Calculated properties

super-Cmcm InSb
functional: MN15-L
density of states within about 0.4 eV of the Fermi level: 0.349 states/eV per atom

Sc6Sb3AsSe2 (space group No. 12), neutral Se(Sc) defect (site 1 of 2), 36-atom simulation cell
functional: r2SCAN meta-GGA
density of states within about 0.4 eV of the Fermi level: 0.384 states/eV per atom

W2MoN3 (space group P1)
functional: r2SCAN+SOC
density of states within about 0.4 eV of the Fermi level: 0.536 states/eV per atom

MgCd3B8 (space group No. 191)
functional: HSE06 hybrid DFT
density of states within about 0.4 eV of the Fermi level: 0.156 states/eV per atom

Y4CSeS2 (space group P2/m)
functional: r2SCAN+SOC
density of states within about 0.4 eV of the Fermi level: 0.274 states/eV per atom

NbAgIn2 (space group No. 123)
functional: r2SCAN meta-GGA
density of states within about 0.4 eV of the Fermi level: 0.319 states/eV per atom

VPt14Zn (space group No. 123)
functional: DFT (PBEsol)
density of states within about 0.4 eV of the Fermi level: 1.095 states/eV per atom

TiTaMoAl (space group No. 99), Hf(Ta) defect, site fraction 1/8
functional: BLYP
density of states within about 0.4 eV of the Fermi level: 0.594 states/eV per atom

UNi2Al3 (space group Cmmm), La substituting for U, 1 in 6
functional: DFT (PBEsol)
density of states within about 0.4 eV of the Fermi level: 1.068 states/eV per atom
spin polarisation near the Fermi level: 8.60 %
net spin moment of the cell: 1.641 μB
largest spin moment on one atom: 1.698 μB

HfNi4P2 (space group No. 136)
functional: DFT (PBEsol)
density of states within about 0.4 eV of the Fermi level: 0.668 states/eV per atom

NiCu6Ru2 (space group Immm)
functional: vdW-DF3-opt1
density of states within about 0.4 eV of the Fermi level: 0.980 states/eV per atom

Ge3Si4C3 (space group No. 8)
functional: r2SCAN meta-GGA
density of states within about 0.4 eV of the Fermi level: 0.091 states/eV per atom

Mg5Zn4 (space group No. 139), Ga(Zn) defect, site fraction 1/12
functional: r2SCAN+D3(BJ)
density of states within about 0.4 eV of the Fermi level: 0.307 states/eV per atom

SiSn (space group Fmmm), neutral Sn-on-Si antisite, 48-atom cell
functional: DFT (PBEsol)
density of states within about 0.4 eV of the Fermi level: 0.156 states/eV per atom

Pd8Bi3P (space group No. 8)
functional: r2SCAN meta-GGA
density of states within about 0.4 eV of the Fermi level: 0.369 states/eV per atom

Sc7Si2Te2 (space group No. 44), Br(Te) defect (7-fold site), site fraction 1/6
functional: r2SCAN+rVV10
density of states within about 0.4 eV of the Fermi level: 0.878 states/eV per atom

Ca2Pd4CuAs3 (space group No. 115), neutral Ca(Pd) defect (site 2 of 3), 30-atom simulation cell
functional: BEEF-vdW
density of states within about 0.4 eV of the Fermi level: 0.408 states/eV per atom

SrScPt2In (space group No. 119), neutral C(i) defect, 25-atom simulation cell
functional: DFT (PBEsol)
density of states within about 0.4 eV of the Fermi level: 0.559 states/eV per atom

LiMgPdSn (space group F-43m), In substituting for Mg, 25% In
functional: r2SCAN meta-GGA
density of states within about 0.4 eV of the Fermi level: 0.235 states/eV per atom

HfTi3VN5 (space group No. 8), neutral antisite vanadium on the Ti sublattice (site 3 of 3), 30-atom simulation cell
functional: HSE06 hybrid DFT
density of states within about 0.4 eV of the Fermi level: 0.263 states/eV per atom

FeSn2 (space group No. 140)
functional: r2SCAN meta-GGA
remark: not the ground state
density of states within about 0.4 eV of the Fermi level: 0.514 states/eV per atom
spin polarisation near the Fermi level: -19.62 %
largest spin moment on one atom: 2.471 μB
experiment: ordered moment 1.7 μB (for Fe, at 5 K)

Nb4InC2P (space group P-6m2), Cl substituting for P, 1 in 4
functional: HSE06 hybrid DFT
density of states within about 0.4 eV of the Fermi level: 0.330 states/eV per atom

HfW2RuO8 (space group No. 35)
functional: r2SCAN-L
density of states within about 0.4 eV of the Fermi level: 0.343 states/eV per atom

CrPt6Sb (space group No. 123)
functional: r2SCAN+rVV10
density of states within about 0.4 eV of the Fermi level: 0.845 states/eV per atom
spin polarisation near the Fermi level: 44.67 %
largest spin moment on one atom: 3.378 μB

Si6GeSn5 (space group No. 8)
functional: vdW-DF3-opt1
density of states within about 0.4 eV of the Fermi level: 0.119 states/eV per atom

SrPd6In6 (space group No. 12), neutral Vac(In) defect (site 3 of 3), 26-atom simulation cell
functional: DFT (PBEsol)
density of states within about 0.4 eV of the Fermi level: 0.484 states/eV per atom

Au5Al2 (space group No. 2), Sn(Al) defect, site fraction 1/8
functional: DFT (PBEsol)
density of states within about 0.4 eV of the Fermi level: 0.264 states/eV per atom

Pt4SSe6Te (space group No. 8), neutral Vac(Se) defect (site 4 of 6), 24-atom simulation cell
functional: rVV10
density of states within about 0.4 eV of the Fermi level: 0.341 states/eV per atom

Y4ScSe7 (space group Cm), neutral Sc-on-Y antisite (site 2 of 4), 36-atom cell
functional: DFT-LDA
density of states within about 0.4 eV of the Fermi level: 0.255 states/eV per atom

MgSc14Hf (space group No. 123)
functional: BEEF-vdW
density of states within about 0.4 eV of the Fermi level: 1.762 states/eV per atom

La4GeP2 (space group No. 63)
functional: HSEsol
density of states within about 0.4 eV of the Fermi level: 0.551 states/eV per atom

fcc Fe
functional: DFT (PBEsol)
density of states within about 0.4 eV of the Fermi level: 1.623 states/eV per atom
largest spin moment on one atom: 0.000 μB
experiment: ordered moment 0.7 μB (γ (fcc), for Fe, approximate, metastable γ-Fe at low temperature)